With r2SCAN+D3(BJ), we obtain for C11H15CuCl2N2O2 (P1, No. 1) (4 GPa) a V/N of 8.2 A^3/atom.
Calculations on AgFe8 (I4/mmm, No. 139) with MACE-MPA-0 (machine-learned potential) yield an incompressibility of 164 GPa.
With PBEsol, we obtain for Co3Mn (P63/mmc, No. 194) (remark: doubtful) a C13 of 101.1 GPa, a C33 of 458.1 GPa, a C44 of 102.0 GPa, a largest local spin magnetic moment μ_spin of 2.025 Bohr magnetons, a Voigt-Reuss-Hill Poisson ratio ν_VRH of 0.250 and a longitudinal wave speed c_L in a polycrystal of 6.520 km/s. Measurements on Co0.75Mn0.25 (alloy, Fm-3m) find an ordered moment of 0.6 μB (for Co, average moment).
With PET-MAD-S 1.6 (machine-learned potential), we obtain for VHfCN (R3m) a C44 of 184.0 GPa, a Voigt-Reuss-Hill Poisson ratio ν_VRH of 0.237, a longitudinal wave speed c_L in a polycrystal of 6.787 km/s, a v_t (polycrystal) of 3.983 km/s and a θ_D from the mean sound velocity of 602.0 K.
With r2SCAN+D3(BJ), we obtain for CS2 (Pbcn, No. 60) a formation enthalpy of 0.20 eV atom⁻¹.
With PBEsol, we obtain for AlB2InP4 (P3m1, No. 156) a V/N of 16.7 A^3/atom.
With PET-MAD-S 1.6 (machine-learned potential), we obtain for Si (P42/mnm) a V/N of 23.1 A^3/atom. Experimentally, Si (Fd-3m) has a volume of 20.02 Å³/atom (diffraction).
Calculations on FeSi2 (Fm-3m, No. 225) (shear strain of +4.5% between the [110] and [001] directions) with r2SCAN yield a D(E) averaged from about 0.2 eV below to about 0.2 eV above E_F of 0.818 states/eV per atom, a mean Fermi velocity ⟨v_F⟩ of 4.219 10⁵ m/s, an energy relative to the unstrained structure of 3.669 meV/atom and a shear component of the stress tensor of 2.025 GPa.
With MACE-MPA-0 (machine-learned potential), we obtain for Cu7Ru2 (Immm, No. 71) an arithmetic mean of the Voigt and Reuss shear moduli of 56.89 GPa, a Young's modulus (Voigt–Reuss–Hill average) of 151.6 GPa, a Voigt-Reuss-Hill Poisson ratio ν_VRH of 0.332, a longitudinal wave speed c_L in a polycrystal of 4.884 km/s, a v_t (polycrystal) of 2.448 km/s and a θ_D from the mean sound velocity of 351.6 K.
With HSE06, we obtain for GaHf6NSc (P3m1, No. 156) a V/N of 19.7 A^3/atom.
Calculations on CuAlTe2 (I-42d) (-3% biaxial strain in the (001) plane) with BLYP yield a theoretical VBM–CBM gap of 1.43 eV. As measured, unstrained CuAlTe2 (chalcopyrite, I-42d) has a band gap of 2.06 eV (300 K).
With PBEsol, we obtain for Ir3MnPd (Imm2, No. 44) (remark: not the ground state) a total magnetic moment per atom of 0.34 Bohr magnetons per atom.
Calculations on Ga4B2N4AsP (Cm) with r2SCAN yield a V/N of 11.9 A^3/atom.
Calculations on Co2La (Fd-3m, No. 227) (FM spin arrangement) with PBEsol (remark: doubtful) yield a D(E) averaged from about 0.2 eV below to about 0.2 eV above E_F of 1.359 states/eV per atom and a spin polarisation near the Fermi level of -13.79 %.
Calculations on C9H6FNO3Se (P-1) (on the lattice of C9H6FNO3S) with r2SCAN+D3(BJ)-ATM yield an orientationally averaged effective hole mass (harmonic average) of 3.512 m₀.
With r2SCAN, we obtain for MnP-type PdSi (Pnma, No. 62) (+2.25% [010] uniaxial strain) an a of 5.547 Å, a length of lattice vector b of 3.543 Å, a cell length c of 6.062 Å, a density of 7.499 g/cm³, a mean distance to the closest neighbouring atom of 2.433 Å and a shortest bond length from Pd to its first coordination sphere of 2.433 Å. When PdSi (Pnma) is measured, a = 5.599, b = 3.381, c = 6.133 Å (diffraction, on the paper's own axes). When unstrained PdSi (Pnma) is measured, the density is 7.69 g/cm³.
Calculations on Li2Sn2Y (P4/nmm, No. 129) with HSE06 (remark: doubtful) yield a D(E) averaged from about 0.2 eV below to about 0.2 eV above E_F of 0.325 states/eV per atom.
Calculations on FeMnNi9Pt (P4mm, No. 99) with r2SCAN (remark: doubtful: it includes the strain energy of another functional's geometry) yield a formation enthalpy of -0.13 eV atom⁻¹.
With r2SCAN, we obtain for GaSiZr6 (P-6m2, No. 187) (fixed Ti6GaSi cell) a mean distance to the closest neighbouring atom of 2.735 Å and an average distance from the Zr site to its 12 nearest neighbors of 2.824 Å.
Calculations on Ni3Pu (Pm-3m, No. 221) with PBEsol yield a minimum optical phonon frequency ω_min at the Γ point (imaginary modes negative) of 98.71 cm⁻¹.
Calculations on B2Fe (P6/mmm, No. 191) (fixed AlB2 cell) with PBEsol yield a theoretical VBM–CBM gap of 0.00 eV.
With PET-OMat-S (machine-learned potential), we obtain for As2Mo2P (Cm, No. 8) a V/N of 17.1 A^3/atom.
Calculations on Sc6CN2 (C2/m) with HISS yield a D(E) averaged from about 0.2 eV below to about 0.2 eV above E_F of 0.461 states/eV per atom.
Calculations on HgNa2SSe3Si (Cm, No. 8) with r2SCANh yield a median of the energy distribution of optical transitions of 6.262 eV.